compound	symmetry	case	method	atomic volume [Å³ per atom]	experimental value
PdPtH6	R-3, rhombohedral	-0.8% equibiaxial strain in (10-10)	r²SCAN+SOC	8.5	-
ordered In0.75Al0.25As	Pmm2, orthorhombic	-	MACE-MPA-0 (machine-learned potential)	27.9	-
ZrRhAl5	P4/mmm, tetragonal	-	rVV10	17.3	-
Sn5Se7	C2/m, monoclinic	-	r²SCAN	27.7	-
AgInC4N4	P-43m, cubic	-	WC	25.6	-
RbO2Cl	Cmcm, orthorhombic	-	r²SCAN+D4	19.6	-
CdHg3S2Te2	R3m, rhombohedral	-	LDA	28.9	-
4H-SiC	P63mc, hexagonal	-	PET-OMAD-S+D3(BJ) (machine-learned potential)	10.2	SiC (R3m): volume = 10.33 Å³/atom (diffraction)
Rb2AgRhH6	P-3m1	-4.5% biaxial strain in the (0001) plane	GGA-PBEsol	14.6	-
trirutile-type MgTa2O6	-	uniaxial [110] strain of +1.6%	r²SCAN	11.5	unstrained MgTa2O6 (P42/mnm): volume = 11.38 Å³/atom (diffraction)
SbTeSe4	P2/m, monoclinic	-	r²SCAN	27.1	-
In4AlSb3P2	Cm	-0.5% biaxial strain in the (001) plane	PET-OMAD-S (machine-learned potential)	29.3	-
CaAgAs	F-43m, cubic	-	PET-OMAD-S (machine-learned potential)	22.5	CaAgAs (P-62m): volume = 21.32 Å³/atom (diffraction)
BaAl2AgSi	I4mm, tetragonal	-	HSE06	22.2	-
ScAl2N3	P-6m2, hexagonal	uniaxial [1-100] strain of +0.75%	GGA-PBEsol	11.0	-
InAl3AsSb3	R3m	-	mBEEF	28.9	-
cubic HgF2	-	-	LDA	13.6	volume = 14.17 Å³/atom (diffraction)
EuLa2O4I	P4/mmm	-	MACE-MPA-0 (machine-learned potential)	20.3	-
NbSiP	P4/nmm, tetragonal	-	r²SCAN	15.2	-
Cu2SnGaP4	I-4, tetragonal	-	MACE-MPA-0 (machine-learned potential)	20.7	-
CaSnS2	P4/mmm, tetragonal	-3% equibiaxial strain in (001)	HSE06	22.7	-
Ta4Rh3	P6/mmm	-	PET-OMat-S (machine-learned potential)	16.5	-
Sr3SSe2	P-3m1, trigonal	-	PET-MAD-S 1.6 (machine-learned potential)	29.7	-
Pd3Hg	I4/mmm, tetragonal	-	HSE12s	16.2	-
Al3P2Sb	Imm2, orthorhombic	-	GGA-PBEsol	23.0	-
Ga3B2P3Sb2	R3m, rhombohedral	+1% equibiaxial strain in (0001)	PET-OMAD-S (machine-learned potential)	19.4	-
Hf2NbSe2Te4	P3m1	-	HSE06+D3(BJ)	25.0	-
Hf2V	P4/nmm, tetragonal	-	MS0	18.8	-
Pb6SnSe7	R-3m, rhombohedral	-	r²SCAN	29.2	-
Y2O2Te	I4/mmm	+1.6% biaxial strain in the (110) plane	PET-OMAD-S (machine-learned potential)	18.8	-
HfPbSe3Te	P3m1, trigonal	-	HSE06+D3(BJ)	26.0	-
Ti4Ru3Al	P4/mmm, tetragonal	-	GGA-PBEsol	14.5	-